1. orthorhombic Hf3N7Zr4 [Immm]: PBE volume 11.9 Å³ per atom
2. rhombohedral ordered AlP0.5As0.5 [R3m]: PW91 mean electron effective mass 0.33 electron masses
3. monoclinic Al3La3N2O6 [Cm], uniaxially strained by +2.4% along [001]: HSE06@PBE calculated band gap 3.62 eV
4. tetragonal C2GaMgSc [P-4m2]: LDA volume 13.9 Å³ per atom
5. rhombohedral CdK4P2 [R-3m]: HSE06@PBE calculated band gap 1.40 eV
6. 1T-NbSe2 [P-3m1], -2% biaxial strain in the (0001) plane: PBE+D3(BJ) volume 20.1 Å³ per atom [expt.: unstrained NbSe2 (P-6m2): volume = 22.24 Å³/atom (diffraction)]
7. monoclinic ordered Bi2S1.5Te1.5 [Cm], (100)-plane biaxial strain: +0.8%: PET-OMat-S+D3(BJ) (machine-learned potential) volume 29.5 Å³ per atom
8. trigonal AlAsIn2Sb2 [P3m1], at the lattice parameters of Ga2AlAsSb2: PBEsol density of states within about 0.2 eV of the Fermi level 0.050 states/eV per atom
9. orthorhombic AuCu2Sn [Pmmn]: LDA density of states within about 0.2 eV of the Fermi level 0.259 states/eV per atom
10. cubic ordered Si0.5Sn0.5 [Pm-3m]: GFN1-xTB (tight binding) energy relative to the P-3m1 structure -96.39 meV/atom
11. rhombohedral CHfMoN [R3m]: PET-OMat-S (machine-learned potential) formation energy -0.80 eV per atom
12. trigonal AlInN4Sc2 [P3m1]: MACE-MPA-0 (machine-learned potential) shear modulus (Hill average) 53.75 GPa, Young's modulus (Hill average) 143.1 GPa, elastic constant C11 221.6 GPa, elastic constant C12 116.3 GPa, elastic constant C13 107.8 GPa, elastic constant C33 177.6 GPa
13. monoclinic CoNi2PtSi4 [Pm], (001)-plane biaxial strain: -1.2%: GFN1-xTB (tight binding) (remark: doubtful: it relaxed to a cell whose proportions differ from the given one's by over 8%) volume 13.8 Å³ per atom
14. hexagonal GeTl3 [P6_3/mmc]: LDA volume 25.0 Å³ per atom
15. trigonal AlBN2 [P3m1]: revPBE calculated smallest direct gap 5.288 eV
16. monoclinic Cu2S3Sn [Cm]: r2SCAN volume 20.1 Å³ per atom [expt.: Cu2S3Sn (Cc): volume = 20.11 Å³/atom (diffraction)]
17. trigonal N2SiZn [P3m1], uniaxially strained by +1% along [0001]: PBEsol calculated smallest direct gap 0.689 eV
18. cubic Co3O4: MACE-MPA-0 (machine-learned potential) (remark: not the ground state) volume 10.2 Å³ per atom [expt.: volume = 9.43 Å³/atom (296 K, diffraction)]
19. cubic NZr: LDA (VWN) density of states at the Fermi level 0.345 states/eV per atom, mean Fermi velocity 10.04 10⁵ m/s
20. trigonal C4HfSi3 [P3m1]: mBJ hole mass (harmonic mean over directions) 0.510 m_e
21. tetragonal InPS4 [I-4]: GW (G0W0@PBE) calculated smallest direct gap 3.775 eV [expt.: band gap = 3.44 eV]
22. white tin (Sn), (001)-plane biaxial strain: +2%: r2SCAN density of states within about 0.2 eV of the Fermi level 0.478 states/eV per atom, mean Fermi velocity 12.90 10⁵ m/s
23. orthorhombic Eu2In16Pt7 [Cmmm]: PBE+U net magnetic moment 0.57 μB per atom
24. tetragonal BrI2PbRb [P4/mmm]: PBEsol lattice constant a 6.272 Å, lattice constant c 5.816 Å, density 4.545 g/cm³, mean distance to the nearest neighbour 3.273 Å, shortest distance from Rb to its first shell of neighbours 4.277 Å, longest distance from Rb to its first shell of neighbours 4.435 Å
25. tetragonal FeN2V [P-4m2]: PBE density of states within about 0.2 eV of the Fermi level 0.740 states/eV per atom, mean Fermi velocity 2.233 10⁵ m/s, spin polarisation near the Fermi level 1.12 %, largest spin moment on one atom 0.375 μB
26. trigonal Al6C10Hf3Ti3 [P-3m1], at the lattice parameters of Hf3V3Al6C10: r2SCAN density of states within about 0.4 eV of the Fermi level 0.109 states/eV per atom
27. Na3GdBr6 [R3], +0.75% uniaxial strain along [0001]: PBE volume 32.6 Å³ per atom
28. FeMn2CSn [P4/mmm]: revPBE density of states within about 0.2 eV of the Fermi level 0.839 states/eV per atom, spin polarisation near the Fermi level -19.74 %, largest spin moment on one atom 1.624 μB
29. orthorhombic ordered ZnSe0.5Te0.5 [Pmn2_1]: PBEsol+D3 (remark: without LO-TO splitting) highest zone-center phonon frequency 237 cm⁻¹
30. Ti2TaNbRu4 [P4/mmm], +0.8% biaxial strain in the (001) plane: PBEsol strain normal to the (001) plane -0.949 %
31. tetragonal GeMoPt [I4mm]: optB86b-vdW formation energy -0.08 eV per atom
32. tetragonal ordered Sc0.5In0.5N [P-4m2]: PET-OMat-S+D3(BJ) (machine-learned potential) formation energy -0.89 eV per atom